{"compound": "Zn3SiSe", "space_group": "P3m1", "method": "LDA", "atomic volume [Å^3/atom]": 18}
{"compound": "zinc-blende GaN", "space_group": "F-43m", "method": "rev-vdW-DF2", "atomic volume [Å^3/atom]": 12, "observed": "GaN (P63mc): volume 11.52 Å³/atom (diffraction)"}
{"compound": "ordered Al0.4In0.2Ga0.4Sb", "space_group": "C2, No. 5", "method": "PBEsol", "atomic volume [Å^3/atom]": 30}
{"compound": "geikielite (MgTiO3)", "space_group": "R-3", "method": "LDA", "atomic volume [Å^3/atom]": 10, "observed": "volume 10.25 Å³/atom (diffraction)"}